Simulation summary

defect chalcopyrite HgAl2Te4 was studied in DD-r2SCANH with spin-orbit coupling, where its excess of the least direct gap over the band gap by DD-r2SCANH equals 0.00 eV.

Mg2Si (Fm-3m) was studied in PBEsol, at 300 K with vibrations, where its volume at 300 K with vibrations by PBEsol equals 21.43 Å³ per atom. In the lab, it shows a volume of 21.34 Å³/atom (diffraction).

Within Boltzmann equation in r2SCAN+rVV10, In7AlP8 (F-43m) (temperature: 300, grain: 1) is found to have a mean lattice thermal conductivity at 300 K by the Boltzmann equation in r2SCAN of 35.75 W/(m K), a lattice thermal conductivity in its worst direction at 300 K by the Boltzmann equation in r2SCAN of 35.75 W/(m K), a ratio of the best direction's lattice thermal conductivity to the worst's at 300 K by the Boltzmann equation in r2SCAN of 1.00, a mean width of the phonons, as a share of their frequency, at 300 K by the Boltzmann equation in r2SCAN of 0.41 % and a mean lattice thermal conductivity in grains of 1 nm at 300 K by the Boltzmann equation in r2SCAN of 0.446 W/(m K).

Within DFT (r2SCAN), ZnAlAsSe (R3m) is found to have a density of 4.49 g/cm³, an energy above competing phases of 0 meV/atom and a cohesive energy of 3.35 eV/atom.

Ga4GeAs2Te (I-42m) (temperature: 300, mass of: Te, mass: 77.2) was studied in Boltzmann equation in r2SCAN+rVV10, with Te's mass set to 77.2, where its mean lattice thermal conductivity at 300 K by the Boltzmann equation in r2SCAN, with one element's mass changed equals 19.04 W/(m K), its lattice thermal conductivity in its best direction at 300 K by the Boltzmann equation in r2SCAN, with one element's mass changed equals 19.66 W/(m K), its lattice thermal conductivity in its worst direction at 300 K by the Boltzmann equation in r2SCAN, with one element's mass changed equals 17.81 W/(m K), its ratio of the best direction's lattice thermal conductivity to the worst's at 300 K by the Boltzmann equation in r2SCAN, with one element's mass changed equals 1.10, its mean lattice thermal conductivity with one isotope of each element at 300 K by the Boltzmann equation in r2SCAN, with one element's mass changed equals 19.52 W/(m K) and its mean width of the phonons, as a share of their frequency, at 300 K by the Boltzmann equation in r2SCAN, with one element's mass changed equals 0.68 %.

Within hybrid DFT (HSE06), Cu2MoO5 (C2/m) is found to have a net magnetic moment of 0.0 μB/atom.

Within DFT (r2SCAN), Y2Si2O7 (P21/m) is found to have a formation energy of -3.5 eV/atom.

Within AMSET without the carriers' screening of phonons (r2SCAN's bands fitted to HSE06's, without spin-orbit coupling), BiInS3 (P21/m) (temperature: 600, bands: hse06, carriers: electrons, doping: 19) is found to have a Seebeck coefficient with 10¹⁹ electrons per cm³ at 600 K by AMSET of -293 μV/K, a peak power factor with electrons at 600 K by AMSET of 4.7 μW/(cm K²), a peak power factor with electrons at 600 K by AMSET along the best axis of 9.7 μW/(cm K²), a ratio of the best axis's peak power factor with electrons at 600 K by AMSET to the worst axis's at that doping of 7.9 and a peak figure of merit with electrons at 600 K for an assumed lattice of 0.24.

Ba3V2O8 (R-3m) was studied in r2SCANh, where its volume equals 16 Å³/atom. Experimentally, it has a volume of 15.79 Å³/atom (diffraction).

GeSi3 (P-4m2) was studied in DFT (r2SCAN), where its lattice thermal conductivity in its best direction at 300 K by the Boltzmann equation in r2SCAN equals 92.34 W/(m K).

Within r2SCAN+U, spinel mercury chromite is found to have a formation energy of -1.8 eV/atom.

Within DFT (r2SCAN), Cs2CrF5 (P4/mmm) is found to have a largest atomic moment of 2.38 μB, a magnetisation of 0.00 T and a lead of parallel spins over the best other order of -12 meV per magnetic atom.

Within r2SCAN's bands fitted to HSE06's (with spin-orbit coupling), Cu2ZnSiSe2S2 (P1) (temperature: 600, bands: hse06, carriers: holes, doping: 19) is found to have a band gap of the bands used, in HSE06 with spin-orbit coupling of 2.39 eV.

Within DFT (r2SCAN), the Zr5Al3N (10-10) surface (P63/mcm) is found to have a work function of 4.5 eV.

The (01-12) surface of Sr3MgSi8 (R32) was studied in DFT (r2SCAN), where its surface energy equals 0.8 J/m2.

Nb2VC3 (C2/m) was studied in DFT (r2SCAN), where its largest atomic moment equals 0.70 μB, its magnetisation equals 0.00 T, its size of the spin polarisation at Fermi level equals 0.00 % and its lead of parallel spins over the best other order equals -21 meV per magnetic atom.

BaAl2Sb2O7 (R32) (gap: HSE06, wavelength: 589, thickness: 500) was studied in DFT (r2SCAN), where its theoretical Kane energy of the transition across the least direct gap equals 2.49 eV.

ScInS3 (R3m) was studied in hybrid DFT (HSE06), where its theoretical least direct gap equals 2.42 eV.

Within G0W0 with spin-orbit coupling, Sr4Bi2O (I4mm) is found to have a theoretical band gap of 1.4 eV.

the thallium iridate (331) surface (Fd-3m) was studied in DFT (r2SCAN), where its surface energy equals 1.3 J/m2.

Within r2SCAN with independent particles and r2SCANh's gap, potassium plumbate (Cmc21) (gap: own, wavelength: 589, thickness: 500) is found to have a spread of the onset of absorption between polarisations of 0.27 eV, an absorption coefficient at 589 nm of 0.00 per μm, a limiting solar efficiency of a film 500 nm thick of 7.8 % and an electronic permittivity by independent particles of 3.54.

Within DFT (r2SCAN), Y2AuAl (Fm-3m) is found to have a shear modulus of 31 GPa and a Young's modulus of 81 GPa.

Within vdW-DF3-opt2, Ba2PdCu (P63/mmc) is found to have a density of 5.21 g/cm³, an energy above competing phases of 16 meV/atom and a states at Fermi level of 1.05 per eV per atom.

TaW7 (P4/mmm) was studied in optB86b-vdW, where its formation energy equals -0.1 eV/atom.

Within r2SCAN with independent particles and G0W0's gap, Mg4Te3Se (P-4m2) (gap: G0W0, wavelength: 589, thickness: 10000) is found to have a spread of the onset of absorption between polarisations of 0.10 eV, an absorption coefficient at 589 nm of 0.00 per μm, a limiting solar efficiency of a film 10000 nm thick of 0.064 %, an electronic permittivity by independent particles of 4.49 and a Abbe number of 19.7.

Within DFT (r2SCAN), GdCuSi2 (Cmcm) is found to have a volume of 17 Å³/atom.

Within r2SCAN+rVV10, perovskite dysprosium orthogallate is found to have a density of 8.54 g/cm³ and an energy above competing phases of 11 meV/atom.

Within hybrid DFT (HSE06), InAlSeS2 (Cmc21) is found to have a formation energy of -0.9 eV/atom.

Within DFT (r2SCAN), the NaLi2Pb3 (20-21) surface (P6/mmm) (remark: perhaps lowered by a distortion) is found to have a surface energy of 0.3 J/m2.

Within Boltzmann equation in PET-OMat, on a structure that the potential relaxed and DFT didn't, HgFe2O4 (Fd-3m) (temperature: 300) (remark: without scattering by spins) is found to have a lattice thermal conductivity along b at 300 K by the Boltzmann equation in a learned potential of 3.27 W/(m K) and a lattice thermal conductivity along c at 300 K by the Boltzmann equation in a learned potential of 3.27 W/(m K).

Within phonons alone in PBEsol, with the spins held in order, at 300 K, Mn3Co4Ga (P4/mmm) is found to have a phonon-limited resistivity at 300 K of 33.72 μΩ cm.

Within DFT (r2SCAN), the Ho2Al3Si2 (11-2) surface (C2/m) is found to have a surface energy of 1.1 J/m2.